Computed values

Q: What does r2SCAN give for CsMgAgTe2 in I-4m2, no. 119?
A: The a-axis lattice constant is 4.606 Å, the length of lattice vector c is 16.01 Å, the crystallographic density D_x is 5.087 g/cm3 and the average nearest-neighbor distance is 3.087 Å.

Q: What does r2SCAN give for CuAuAg4 in C2/m?
A: The a-axis lattice constant is 4.956 Å, the lattice parameter b is 8.526 Å, the length of lattice vector c is 2.830 Å, the crystallographic density D_x is 11.66 g/cm3, the average nearest-neighbor distance is 2.813 Å and the Au–neighbour distance averaged over the 12 closest atoms is 2.855 Å.

Task: estimate the r2SCAN+rVV10 result for Sn2Pb2S2TeSe in Pm, no. 6 (-1.2% uniaxial strain along [100]).
Answer: a-axis lattice constant 4.588 Å, lattice parameter b 4.215 Å, length of lattice vector c 11.75 Å, crystallographic density D_x 6.742 g/cm3, average nearest-neighbor distance 2.760 Å and shortest Pb nearest-neighbour distance 2.860 Å

Q: What does r2SCAN give for GaAlB2N4 in Amm2, no. 38 (-0.75% biaxial strain in the (001) plane)?
A: The a-axis lattice constant is 2.792 Å, the lattice parameter b is 5.578 Å, the length of lattice vector c is 8.386 Å, the crystallographic density D_x is 4.434 g/cm3, the average nearest-neighbor distance is 1.689 Å and the shortest Ga nearest-neighbour distance is 1.882 Å.

Task: estimate the r2SCAN result for Al2O3 in Pbcn, no. 60.
Answer: a-axis lattice constant 7.018 Å, lattice parameter b 4.798 Å, length of lattice vector c 4.939 Å, crystallographic density D_x 4.072 g/cm3 and average nearest-neighbor distance 1.857 Å
Measurements on Al2O3 (α (corundum), R-3c) find a density of 3.97 g/cm³ (298 K).

Q: What does r2SCAN give for Ag2TiSeTe2 in Cmc2_1, no. 36?
A: The a-axis lattice constant is 13.07 Å, the lattice parameter b is 7.387 Å, the length of lattice vector c is 7.296 Å, the crystallographic density D_x is 5.636 g/cm3, the average nearest-neighbor distance is 2.580 Å and the Se–neighbour distance averaged over the 4 closest atoms is 2.584 Å.

Q: What does r2SCAN+D3(BJ) give for In4Se3S in R3m?
A: The a-axis lattice constant is 3.985 Å, the length of lattice vector c is 50.14 Å, the crystallographic density D_x is 5.261 g/cm3, the average nearest-neighbor distance is 2.613 Å, the shortest Se nearest-neighbour distance is 2.633 Å and the maximum first-shell Se–neighbour separation r_max is 2.635 Å.

Q: What does r2SCAN give for MgGeP2 in I-42d, no. 122?
A: The a-axis lattice constant is 5.765 Å, the length of lattice vector c is 10.62 Å, the crystallographic density D_x is 2.991 g/cm3, the average nearest-neighbor distance is 2.384 Å and the P–neighbour distance averaged over the 4 closest atoms is 2.436 Å.
In experiments on MgGeP2 (sphalerite, F-43m), the density is 2.92 g/cm³ (298 K, X-ray).

Q: What does r2SCAN give for RbKAuAs in P2_1/m, no. 11 (-2.25% biaxial strain in the (010) plane)?
A: The a-axis lattice constant is 6.092 Å, the lattice parameter b is 6.531 Å, the length of lattice vector c is 6.417 Å, the crystallographic density D_x is 5.382 g/cm3, the average nearest-neighbor distance is 2.932 Å and the shortest Rb nearest-neighbour distance is 3.422 Å.

Q: What does HSE06 give for Na2MgTiSe4 in I-4 (at 1 GPa)?
A: The a-axis lattice constant is 6.531 Å, the length of lattice vector c is 10.48 Å, the crystallographic density D_x is 3.225 g/cm3, the average nearest-neighbor distance is 2.522 Å and the ⟨d⟩ from the Ti site to its 4 NNs is 2.376 Å.

Task: estimate the r2SCAN result for Ga2AlSb3 in Cm, no. 8.
Answer: a-axis lattice constant 22.57 Å, lattice parameter b 4.352 Å, length of lattice vector c 7.526 Å, crystallographic density D_x 5.064 g/cm3, average nearest-neighbor distance 2.658 Å and conventional-cell β 109.4 deg

Q: What does r2SCAN give for Nb3Mo3RuIr in Pmm2, no. 25?
A: The a-axis lattice constant is 5.051 Å, the lattice parameter b is 5.059 Å, the length of lattice vector c is 5.045 Å, the crystallographic density D_x is 11.07 g/cm3 and the average nearest-neighbor distance is 2.595 Å.

Q: What does r2SCAN give for SrCa3Te2S2 in Cmmm, no. 65 (-1.5% biaxial strain in the (001) plane)?
A: The a-axis lattice constant is 8.536 Å, the lattice parameter b is 12.25 Å, the length of lattice vector c is 4.374 Å, the crystallographic density D_x is 3.829 g/cm3, the average nearest-neighbor distance is 3.029 Å and the shortest Sr nearest-neighbour distance is 3.099 Å.

Q: What does r2SCAN give for SrMgTiPt2 in I-4m2, no. 119?
A: The a-axis lattice constant is 4.294 Å, the length of lattice vector c is 11.46 Å, the crystallographic density D_x is 8.645 g/cm3 and the average nearest-neighbor distance is 2.761 Å.

Q: What does r2SCAN give for β-Al2TiO5 in Cmcm, no. 63 (+2% uniaxial strain along [001])?
A: The a-axis lattice constant is 3.562 Å, the lattice parameter b is 9.336 Å, the length of lattice vector c is 9.864 Å, the crystallographic density D_x is 3.682 g/cm3, the average nearest-neighbor distance is 1.846 Å and the shortest Ti nearest-neighbour distance is 1.836 Å.
In the lab, Al2TiO5 (pseudobrookite, Cmcm) shows a = 3.6 Å (Cmcm setting, single-crystal X-ray diffraction, on the paper's own axes). In the lab, unstrained Al2TiO5 (Cmcm) shows a density of 3.702 g/cm³.

Task: estimate the PBEsol result for GdTaO4 in P2/c, no. 13.
Answer: a-axis lattice constant 5.149 Å, lattice parameter b 5.474 Å, length of lattice vector c 5.331 Å, crystallographic density D_x 8.956 g/cm3, average nearest-neighbor distance 1.981 Å and conventional-cell β 96.95 deg
Experiment gives it a = 5.17 Å (on the paper's own axes).

Q: What does HSE06 give for BaS2 in Immm, no. 71?
A: The a-axis lattice constant is 5.390 Å, the lattice parameter b is 5.613 Å, the length of lattice vector c is 6.046 Å, the crystallographic density D_x is 3.658 g/cm3, the average nearest-neighbor distance is 2.460 Å and the shortest S nearest-neighbour distance is 2.091 Å.
Experiment gives BaS2 (YbS2 type, C2/c) a density of 3.84 g/cm³ (single crystal, X-ray density, X-ray diffraction).

Q: What does r2SCAN give for BeZn2STe2 in Imm2, no. 44?
A: The a-axis lattice constant is 4.027 Å, the lattice parameter b is 4.060 Å, the length of lattice vector c is 17.18 Å, the crystallographic density D_x is 5.049 g/cm3, the average nearest-neighbor distance is 2.428 Å and the Te–neighbour distance averaged over the 4 closest atoms is 2.561 Å.

Q: What does r2SCAN give for Be2Zn2Se3S in Cm, no. 8?
A: The a-axis lattice constant is 12.53 Å, the lattice parameter b is 3.756 Å, the length of lattice vector c is 6.571 Å, the crystallographic density D_x is 4.552 g/cm3, the average nearest-neighbor distance is 2.245 Å and the conventional-cell β is 99.77 deg.

Task: estimate the HSE06 result for ScInSe2 in P6_3/mmc, no. 194.
Answer: a-axis lattice constant 3.905 Å, length of lattice vector c 15.44 Å, crystallographic density D_x 5.174 g/cm3, average nearest-neighbor distance 2.852 Å, shortest Sc nearest-neighbour distance 2.720 Å and maximum first-shell Sc–neighbour separation r_max 2.720 Å

Q: What does PBEsol give for Zn3CoN in P4/mmm, no. 123?
A: The a-axis lattice constant is 4.134 Å, the length of lattice vector c is 3.596 Å, the crystallographic density D_x is 7.270 g/cm3, the average nearest-neighbor distance is 2.094 Å and the Co–neighbour distance averaged over the 2 closest atoms is 1.798 Å.

Task: estimate the r2SCAN result for tetragonal LaVO4 in I4_1/amd, no. 141 (at 4.5 GPa).
Answer: a-axis lattice constant 7.356 Å, length of lattice vector c 6.502 Å, crystallographic density D_x 4.792 g/cm3, average nearest-neighbor distance 1.823 Å, shortest La nearest-neighbour distance 2.424 Å and maximum first-shell La–neighbour separation r_max 2.537 Å
When LaVO4 (I41/amd) at ambient pressure is measured, a = 7.458, c = 6.542 Å (X-ray diffraction).

Q: What does HSE06 give for CuAu-ordered CuInS2 (+1.5% biaxial strain in the (110) plane)?
A: The a-axis lattice constant is 3.941 Å, the length of lattice vector c is 5.606 Å, the crystallographic density D_x is 4.628 g/cm3, the average nearest-neighbor distance is 2.387 Å, the shortest In nearest-neighbour distance is 2.485 Å and the maximum first-shell In–neighbour separation r_max is 2.485 Å.
In the lab, unstrained CuInS2 (roquesite, chalcopyrite type, I-42d) shows a density of 4.74 g/cm³ (from X-ray cell). In the lab, unstrained CuInS2 (P-4m2) shows a = 3.932, c = 5.498 Å (single crystal, single-crystal X-ray diffraction).

Task: estimate the r2SCAN result for MgHg6Te7 in R3m, no. 160.
Answer: a-axis lattice constant 4.644 Å, length of lattice vector c 79.30 Å, crystallographic density D_x 7.134 g/cm3, average nearest-neighbor distance 2.836 Å, shortest Te nearest-neighbour distance 2.808 Å and maximum first-shell Te–neighbour separation r_max 2.862 Å

Q: What does HSE06 give for B2NP in P-4m2, no. 115 (at 8 GPa)?
A: The a-axis lattice constant is 2.853 Å, the length of lattice vector c is 4.088 Å, the crystallographic density D_x is 3.324 g/cm3, the average nearest-neighbor distance is 1.708 Å, the shortest P nearest-neighbour distance is 1.867 Å and the maximum first-shell P–neighbour separation r_max is 1.867 Å.

Q: What does r2SCAN give for PtSi2 in Fm-3m?
A: The a-axis lattice constant is 5.764 Å, the crystallographic density D_x is 8.716 g/cm3, the average nearest-neighbor distance is 2.496 Å and the Pt–neighbour distance averaged over the 8 closest atoms is 2.496 Å.

Task: estimate the r2SCAN+D3(BJ) result for AgAs2F12 in P-1 (remark: doubtful: two programs disagree under rVV10).
Answer: a-axis lattice constant 5.057 Å

Q: What does r2SCAN+D3(BJ) give for InGa2Te2Se in Cm, no. 8?
A: The a-axis lattice constant is 17.44 Å, the lattice parameter b is 4.069 Å, the length of lattice vector c is 10.98 Å, the crystallographic density D_x is 5.310 g/cm3, the average nearest-neighbor distance is 2.563 Å and the conventional-cell β is 109.1 deg.

Q: What does r2SCAN give for In2Al2N3P in P3m1, no. 156?
A: The a-axis lattice constant is 3.425 Å, the length of lattice vector c is 11.68 Å, the crystallographic density D_x is 4.992 g/cm3 and the average nearest-neighbor distance is 2.034 Å.

Q: What does r2SCAN give for GaO in Immm (at 8 GPa)?
A: The a-axis lattice constant is 3.166 Å, the lattice parameter b is 3.947 Å, the length of lattice vector c is 8.052 Å, the crystallographic density D_x is 5.658 g/cm3, the average nearest-neighbor distance is 1.928 Å and the shortest O nearest-neighbour distance is 1.928 Å.

Q: What does r2SCAN give for Cu2CdGeSe2Te2 in Fmm2, no. 42?
A: The a-axis lattice constant is 8.446 Å, the lattice parameter b is 8.490 Å, the length of lattice vector c is 11.52 Å, the crystallographic density D_x is 5.833 g/cm3 and the average nearest-neighbor distance is 2.499 Å.

Task: estimate the r2SCAN+D3(BJ) result for Bi2Te2S in C2/m.
Answer: a-axis lattice constant 7.370 Å, lattice parameter b 4.254 Å, length of lattice vector c 10.45 Å, crystallographic density D_x 7.357 g/cm3, average nearest-neighbor distance 3.014 Å and S–neighbour distance averaged over the 6 closest atoms 3.005 Å
When Bi2Te2S (tetradymite, R-3m) is measured, the density is 7.237 g/cm³ (natural mineral).